tetragonal AuAlSnSe4 (No. 82) | MS2 | hole mass (harmonic mean over directions): 0.276 m_e
La5P4S (Immm) | PBEsol+U+SOC | density of states within about 0.2 eV of the Fermi level: 0.231 states/eV per atom
RbYIn2I6 (R3) | WC (remark: doubtful: it includes the strain energy of another functional's geometry) | energy of formation: -1.18 eV/atom
tetragonal TiVO4 (No. 109), -1% uniaxial strain along [100] | HSE06 hybrid DFT | largest spin moment on one atom: 1.008 μB
orthorhombic W2VSnS8 (No. 44) | rev-vdW-DF2 | density of states within about 0.4 eV of the Fermi level: 0.282 states/eV per atom | spin polarisation near the Fermi level: 18.43 % | largest spin moment on one atom: 0.960 μB
tetragonal Zr5MoCu2 (No. 139) | MACE-MPA-0 (machine-learned potential) | volume: 19.1 Å³/atom
FeNiAs (P-62m), spins up-up-down | DFT (PBEsol) | density of states within about 0.2 eV of the Fermi level: 0.785 states/eV per atom | spin polarisation near the Fermi level: -18.00 % | largest spin moment on one atom: 1.999 μB | energy relative to the parallel start: 23.17 meV per Fe atom
rhombohedral LaGaO3, at 1.5 GPa | MS1 | volume: 11.8 Å³/atom; vs measured: LaGaO3 (R-3c) at ambient pressure: volume = 11.91 Å³/atom (diffraction)
triclinic SbPTe2S4 (No. 1), on the lattice of AsPTe2S4 | r2SCAN meta-GGA | calculated smallest direct gap: 1.002 eV
wurtzite ZnTe, +1.5% biaxial strain in the (11-20) plane | HSE06 hybrid DFT | volume: 29.6 Å³/atom; vs measured: unstrained ZnTe (P63mc): volume = 27.59 Å³/atom (diffraction)
hexagonal ScInS2 (No. 194), -0.5% biaxial strain in the (10-10) plane | DFT (PBEsol) | energy relative to the unstrained cell: 0.538 meV/atom | mean in-plane stress, positive in tension: -0.611 GPa
monoclinic Co3FeNi4 (No. 8) | EAM (force field) | lowest optical phonon at the zone centre (negative if imaginary): 92.37 cm⁻¹